Computed values

Q: What does MACE-MPA-0 (machine-learned potential) give for Ge1 Sn1 Te4 (No. 112)?
A: The average volume per atom is 37.1 Å³ per atom.

Task: estimate the SevenNet-0 (machine-learned potential) result for Pb4 S6 Se1 Sn3 (No. 8) (at 4 GPa).
Answer: average volume per atom 24.8 Å³ per atom

Task: estimate the RPA@r2SCAN result for calcium tantalum oxide (CaTaO₂) (No. 12).
Answer: ΔEf -2.18 eV atom⁻¹

Task: estimate the DFT-LDA result for hafnium zirconium nitride (HfZr₃N₄) (No. 12) (+0.75% uniaxial strain along [100]).
Answer: N(E) within ~0.2 eV of EF 0.315 states/eV per atom

Task: estimate the revPBE0 result for magnesium mercury zinc telluride (Mg₂Hg₃Zn₂Te₇) (No. 160) (-2.25% biaxial strain in the (10-10) plane).
Answer: theoretical smallest direct gap 1.652 eV

Q: What does rVV10 give for C8H5NiS5 (P21) (at 1.5 GPa)?
A: The theoretical bandgap is 0.00 eV.

Q: What does DFT (PBEsol) give for intermetallic Sm₂Au₂In (No. 65)?
A: The N(E) within ~0.2 eV of EF is 4.062 states/eV per atom, the spin polarization near the Fermi level is 86.96 % and the maximum spin magnetic moment on a single atom is 5.461 μB.

Q: What does SOGGA11 give for intermetallic TiNiPtAl (No. 216)?
A: The average volume per atom is 14.5 Å³ per atom.

Task: estimate the DFT-LDA result for intermetallic Y₆FeBi₂ (No. 189).
Answer: N(E) within ~0.2 eV of EF 1.070 states/eV per atom and maximum spin magnetic moment on a single atom 0.000 μB

Task: estimate the rVV10+SOC result for NbCoSe2 (P-4m2) (+3.6% biaxial strain in the (001) plane, other dimensions held).
Answer: N(E) within ~0.2 eV of EF 0.841 states/eV per atom, maximum spin magnetic moment on a single atom 0.881 μB and magnitude of the largest atomic orbital magnetic moment 0.037 μB

Q: What does r2SCAN+rVV10 give for C2 I4 O2 Pt2 (No. 15) (remark: doubtful)?
A: The effective mass of electrons is 2.07 mₑ.

Q: What does evGW0@r2SCAN give for Pt2 S3 Se3 Sn1 (No. 156) (-2.4% biaxial strain in the (0001) plane)?
A: The theoretical bandgap is 1.33 eV.

Q: What does rev-vdW-DF2+SOC give for Mo3VS8 (P-6m2) (at 3 GPa)?
A: The magnetic moment per atom is 0.04 μ_B/atom.

Q: What does DFT (PBEsol) give for Ac1 Ba2 Br2 La1 O4 (No. 38) (on the lattice of Ba2LaAcO4I2)?
A: The photon energy at which the absorption coefficient reaches 10 μm⁻¹ is 4.365 eV, the reflectivity R(λ = 589 nm) is 12.95 %, the optical constant n at 589 nm is 2.124, the imaginary refractive index (589 nm) is 0.000, the optical constant n at 193 nm is 2.340 and the imaginary refractive index (193 nm) is 1.197.

Q: What does rMS-RPBEl give for aluminum (No. 223)?
A: The average volume per atom is 17.0 Å³ per atom.
In the lab, Al (Fm-3m) shows a volume of 16.60 Å³/atom (diffraction).

Task: estimate the rVV10 result for intermetallic Ir₂PtCu (No. 123).
Answer: theoretical bandgap 0.00 eV